Computed values

[PET-OMat-S (machine-learned potential)] Al3Ni4Pd (P4/mmm): heat of formation = -0.57 eV/atom
[r2SCAN+D3(BJ)] MoReS2Te2 (Cm): cell volume per atom = 21.5 Å³/atom
[PET-OMat-S (machine-learned potential)] HfMnPtRh (F-43m): frequency of the lowest Γ-point optical mode (negative values denote imaginary frequencies) = 91.30 cm⁻¹
[DFT-LDA] CdIn2SiO6 (R3): calculated minimum direct energy gap = 1.277 eV
[r2SCAN meta-GGA] NbRh (Pmma): heat of formation = -0.43 eV/atom
[r2SCAN meta-GGA] AuZn5 (P2_1/m): cell volume per atom = 14.9 Å³/atom
[HSE06 hybrid DFT] NNiOSc (Pmmm): total magnetic moment per atom = 0.00 μB/atom
[PET-OMat-S (machine-learned potential)] SrLa3Mg4 (P4/mmm): heat of formation = -0.08 eV/atom
[HSE06 hybrid DFT] ordered Si0.5Ge0.5S2 (P1): cell volume per atom = 23.5 Å³/atom
[PET-OMAD-S (machine-learned potential)] BeGe2MgP4 (I-4): heat of formation = -0.24 eV/atom
[r2SCAN meta-GGA] AlH3 (R-3c), under 10 GPa pressure: calculated band gap = 3.71 eV; vs lab value: AlH3 (R-3c) at ambient pressure: optical gap 3.72 eV (powder, UV-vis diffuse reflectance absorption edge)
[BLYP] NiAs-type PtSn, +1.5% (11-20) biaxial strain: DOS near EF (about ±0.2 eV) = 0.406 states/eV per atom, mean magnitude of the group velocity on the Fermi surface = 8.857 10⁵ m/s
[r2SCAN meta-GGA] SnSi8C (R3m), at 6 GPa: relative change in volume ΔV/V0 = -5.733 %
[HSE06 hybrid DFT] PtRh2Y3 (P4/mmm): cell volume per atom = 20.3 Å³/atom
[r2SCAN meta-GGA] Si4Zr5 (R-3m): cell volume per atom = 20.3 Å³/atom
[GGA-PBEsol] CsNaCd2P2 (P4mm) (remark: without LO-TO splitting): highest Γ-point phonon frequency = 261 cm⁻¹
[HSE06 hybrid DFT] zinc-blende InSb, -0.8% (110) biaxial strain: calculated band gap = 0.38 eV; vs lab value: unstrained InSb (ZnS type, F-43m): band gap 0.17 eV (298 K)
[r2SCAN+rVV10] ordered GeSe0.5Te0.5 (Pmn2_1): hole effective mass (harmonic mean over directions) = 0.213 mₑ
[r2SCAN meta-GGA] CoHf2Si2 (C2/m), +1.5% (001) biaxial strain: DOS near EF (about ±0.2 eV) = 0.619 states/eV per atom, average in-plane stress (σxx + σyy)/2 (tensile > 0) = 5.337 GPa
[r2SCAN+rVV10] C5FeO5 (C2/c), at 3 GPa: cell volume per atom = 12.7 Å³/atom; vs lab value: C5FeO5 (C2/c) at ambient pressure: volume 16.01 Å³/atom (diffraction)
[PET-OMat-S (machine-learned potential)] AgCo2Ru2 (I4mm): heat of formation = 0.31 eV/atom
[HSE06 hybrid DFT] HgPb3S6Sn2 (C2/m), cell parameters taken from Pb3Sn2HgSe6: calculated minimum direct energy gap = 1.100 eV
[GGA-PBEsol] ordered Ta0.2Nb0.8Ru (P2/m), uniaxial [001] strain of +2.4%: DOS near EF (about ±0.2 eV) = 0.667 states/eV per atom, tension-positive uniaxial stress = 5.778 GPa
[HSE06 hybrid DFT] Ag2AlBiO4 (P2/m): mean Bi-site bond distance (CN = 6) = 2.336 angstrom